With SevenNet-0 (machine-learned potential), we obtain for TiFeIr6 (space group P-6m2) (remark: not the ground state) an elastic constant C44 of 54.96 GPa, a Poisson's ratio (Hill average) of 0.398, a longitudinal speed of sound in a polycrystal of 4.573 km/s, a transverse speed of sound in a polycrystal of 1.882 km/s and an elastic Debye temperature of 262.2 K. Calculations on Zr6NiSe2 (space group P-62m) with SevenNet-l3i5 (machine-learned potential) yield an elastic constant C44 of 50.13 GPa, a Poisson's ratio (Hill average) of 0.323, a longitudinal speed of sound in a polycrystal of 4.580 km/s, a transverse speed of sound in a polycrystal of 2.344 km/s and an elastic Debye temperature of 290.1 K. Calculations on Al6N4PAs (space group P3m1) with SevenNet-0 (machine-learned potential) (remark: doubtful: it relaxed to a cell whose proportions differ from the given one's by over 8%) yield an elastic constant C44 of 42.79 GPa, a Poisson's ratio (Hill average) of 0.327, a Vickers hardness (empirical estimate) of 7.384 GPa, a longitudinal speed of sound in a polycrystal of 7.504 km/s, a transverse speed of sound in a polycrystal of 3.802 km/s and an elastic Debye temperature of 536.3 K. With PET-OMat-S (machine-learned potential), we obtain for Fe2NiPb (space group P4/mmm) an elastic constant C44 of 53.47 GPa and a Poisson's ratio (Hill average) of 0.329. Calculations on Ir3RuCu2 (space group P4mm) with SevenNet-l3i5 (machine-learned potential) yield an elastic constant C44 of 111.3 GPa, a Poisson's ratio (Hill average) of 0.324, a longitudinal speed of sound in a polycrystal of 4.212 km/s, a transverse speed of sound in a polycrystal of 2.151 km/s and an elastic Debye temperature of 298.6 K. Calculations on Heusler TiRu2Al with r2SCAN yield an elastic constant C44 of 99.04 GPa, a Poisson's ratio (Hill average) of 0.306, a longitudinal speed of sound in a polycrystal of 6.592 km/s, a transverse speed of sound in a polycrystal of 3.488 km/s and an elastic Debye temperature of 483.2 K. With AM05, we obtain for Li2PdAl (space group F-43m) an elastic constant C44 of 54.13 GPa, a Poisson's ratio (Hill average) of 0.303, a longitudinal speed of sound in a polycrystal of 5.160 km/s, a transverse speed of sound in a polycrystal of 2.744 km/s and an elastic Debye temperature of 380.8 K. With PET-MAD-S 1.6 (machine-learned potential), we obtain for Sn2GeSi (space group R3m) an elastic constant C44 of 23.28 GPa, a Poisson's ratio (Hill average) of 0.290, a Vickers hardness (empirical estimate) of 3.877 GPa, a longitudinal speed of sound in a polycrystal of 4.184 km/s, a transverse speed of sound in a polycrystal of 2.275 km/s and an elastic Debye temperature of 248.0 K. Calculations on HgCdSSe (space group P3m1) with Stillinger-Weber (force field) yield an elastic constant C44 of 24.96 GPa, a Poisson's ratio (Hill average) of 0.299, a longitudinal speed of sound in a polycrystal of 3.808 km/s, a transverse speed of sound in a polycrystal of 2.038 km/s and an elastic Debye temperature of 227.8 K. With MACE-MPA-0 (machine-learned potential), we obtain for Fe7InAl4 (space group P-3m1) an elastic constant C44 of 60.78 GPa, a Poisson's ratio (Hill average) of 0.298, a longitudinal speed of sound in a polycrystal of 6.023 km/s, a transverse speed of sound in a polycrystal of 3.231 km/s and an elastic Debye temperature of 456.6 K. Calculations on LaRhAl4Si2 (space group P4/mmm) with PET-MAD-S 1.6 (machine-learned potential) yield an elastic constant C44 of 69.12 GPa, a Poisson's ratio (Hill average) of 0.241, a longitudinal speed of sound in a polycrystal of 6.130 km/s, a transverse speed of sound in a polycrystal of 3.579 km/s and an elastic Debye temperature of 450.8 K. Measurements on it find a Debye temperature of 391 K (calorimetric, T^3 term of the heat capacity below 7 K). Calculations on La2S2HF (space group P-6m2) (on the lattice of La2Se2HF) with PET-MAD-S 1.6+D3(BJ) (machine-learned potential) yield an elastic constant C44 of 28.48 GPa, a Poisson's ratio (Hill average) of 0.271, a longitudinal speed of sound in a polycrystal of 4.660 km/s, a transverse speed of sound in a polycrystal of 2.612 km/s and an elastic Debye temperature of 317.5 K. Calculations on TiMo5Al2 (space group P-4m2) with EAM (force field) yield an elastic constant C44 of 70.43 GPa, a Poisson's ratio (Hill average) of 0.302, a longitudinal speed of sound in a polycrystal of 6.473 km/s, a transverse speed of sound in a polycrystal of 3.444 km/s and an elastic Debye temperature of 448.5 K. With r2SCAN, we obtain for CaMg (space group Pm-3m) an elastic constant C44 of 28.18 GPa, a Poisson's ratio (Hill average) of 0.257, a longitudinal speed of sound in a polycrystal of 5.250 km/s, a transverse speed of sound in a polycrystal of 3.004 km/s and an elastic Debye temperature of 315.2 K. With MACE-MPA-0 (machine-learned potential), we obtain for Ti4InO3 (space group P6_3/mmc) an elastic constant C44 of 72.12 GPa, a Poisson's ratio (Hill average) of 0.330, a longitudinal speed of sound in a polycrystal of 6.109 km/s, a transverse speed of sound in a polycrystal of 3.076 km/s and an elastic Debye temperature of 447.9 K. With MACE-MPA-0 (machine-learned potential), we obtain for Be2SnGeBi4 (space group I-4) an elastic constant C44 of 14.58 GPa, a Poisson's ratio (Hill average) of 0.366, a longitudinal speed of sound in a polycrystal of 2.845 km/s, a transverse speed of sound in a polycrystal of 1.308 km/s and an elastic Debye temperature of 141.9 K.